First-principles data

Q: What does r²SCAN give for orthorhombic ordered In₀.₇₅Ga₀.₂₅Se in No. 65 (uniaxial [001] strain of +1.5%)?
A: The density of states within about 0.2 eV of the Fermi level is 0.362 states/eV per atom, the energy relative to the unstrained cell is 0.940 meV/atom and the uniaxial stress, positive in tension is 0.696 GPa.

Task: estimate the GGA-PBEsol result for Rb2Au2Zr2PN3 in Fmm2.
Answer: volume 24.9 Å³ per atom

Q: What does r²SCAN give for monoclinic ordered PbS₀.₈Se₀.₂ in No. 12 (-1.5% (001) biaxial strain)?
A: The volume is 26.7 Å³ per atom.

Task: estimate the GGA-PBE result for SiSe2 in I-42d.
Answer: lowest optical phonon at the zone centre (negative if imaginary) 62.31 cm⁻¹

Q: What does GGA-PBEsol give for tetragonal SrPd₂Ge₂ in No. 139?
A: The volume is 19.4 Å³ per atom.

Q: What does r²SCAN give for Sr2IrO4 in I4/mmm (at 4.5 GPa)?
A: The volume is 13.6 Å³ per atom.
In the lab, Sr2IrO4 (I41/acd) at ambient pressure shows a volume of 13.89 Å³/atom (diffraction).

Q: What does WC give for NiCu in Pm-3m (remark: doubtful)?
A: The density of states within about 0.2 eV of the Fermi level is 1.214 states/eV per atom and the spin polarisation near the Fermi level is -54.82 %.

Q: What does GGA-PBE give for trigonal ordered CdS₀.₅Se₀.₅ in No. 156?
A: The elastic constant C33 is 80.53 GPa, the elastic constant C44 is 13.36 GPa, the Poisson's ratio (Hill average) is 0.355, the longitudinal speed of sound in a polycrystal is 3.736 km/s, the transverse speed of sound in a polycrystal is 1.770 km/s and the elastic Debye temperature is 195.4 K.